Q: What does r2SCAN meta-GGA give for NaAlSi [P4/nmm]?
A: The unit cell dimension a is 4.107 Å and the lattice parameter c is 7.304 Å.
Experiment gives it a = 4.122, c = 7.363 Å (anti-PbFCl type, tetragonal, XRD).

Task: estimate the PBE+D3(BJ) result for S substituting for Br (1-fold site) in TiBr4 [C2/c] (12.5% S).
Answer: unit cell dimension a 11.66 Å, b 7.716 Å, lattice parameter c 6.344 Å, mean dopant–nearest-neighbour distance 2.186 Å and atomic volume change ΔΩ/Ω_0 -2.207 %

Task: estimate the GGA-PBE result for Cs2ClBr [R-3m].
Answer: unit cell dimension a 5.110 Å, lattice parameter c 25.09 Å, crystallographic density D_x 3.347 g/cm^3, average nearest-neighbour interatomic distance 3.590 Å and shortest interatomic contact 3.563 Å

Q: What does GGA-PBEsol give for the strontium indium cadmium antimonide SrInCdSb2 [P3m1]?
A: The unit cell dimension a is 4.951 Å, the lattice parameter c is 7.246 Å, the crystallographic density D_x is 6.027 g/cm^3, the average nearest-neighbour interatomic distance is 3.005 Å and the mean bond length at the Sr site for 12-fold coordination is 3.597 Å.

Q: What does GGA-PBEsol give for an iron dopant on a gallium site (next to 2 As and 2 Sb) in Ga3As2Sb [Imm2] (16.7% Fe)?
A: The unit cell dimension a is 4.002 Å, the b is 12.26 Å, the lattice parameter c is 5.892 Å, the average nearest-neighbor distance at the 4-coordinate dopant site is 2.406 Å and the atomic volume change ΔΩ/Ω_0 is -2.718 %.

Q: What does PBE+D3(BJ) give for ordered W0.25Mo0.75Se2 [Pmm2]?
A: The unit cell dimension a is 3.279 Å, the b is 12.74 Å and the lattice parameter c is 5.680 Å.

Q: What does GGA-PBE give for the yttrium scandium nitride YSc2N3 [Cmcm]?
A: The unit cell dimension a is 4.672 Å, the b is 13.91 Å and the lattice parameter c is 4.672 Å.

Task: estimate the DFT-LDA result for O substituting for N in HfNbCN [R3m] (14.3% O).
Answer: unit cell dimension a 3.149 Å, lattice parameter c 15.52 Å, average nearest-neighbor distance at the 6-coordinate dopant site 2.315 Å and atomic volume change ΔΩ/Ω_0 0.274 %

Q: What does r2SCAN meta-GGA give for YSi2TaO8 [I-4]?
A: The unit cell dimension a is 4.738 Å and the lattice parameter c is 10.64 Å.

Task: estimate the GGA-PBE result for ordered NiAs0.5Sb0.5 [P-6m2].
Answer: unit cell dimension a 3.815 Å and lattice parameter c 5.113 Å

Task: estimate the GGA-PBEsol result for ordered Hf0.5Zr0.5O2 [Pc].
Answer: unit cell dimension a 5.105 Å, b 5.186 Å and lattice parameter c 5.270 Å

Q: What does GGA-PBE give for an oxygen dopant on a nitrogen site (site 2 of 4) in hafnium niobium nitride Hf6NbN7 [R-3m] (14.3% O)?
A: The unit cell dimension a is 3.201 Å, the lattice parameter c is 54.83 Å, the average nearest-neighbor distance at the 6-coordinate dopant site is 2.333 Å and the atomic volume change ΔΩ/Ω_0 is 0.383 %.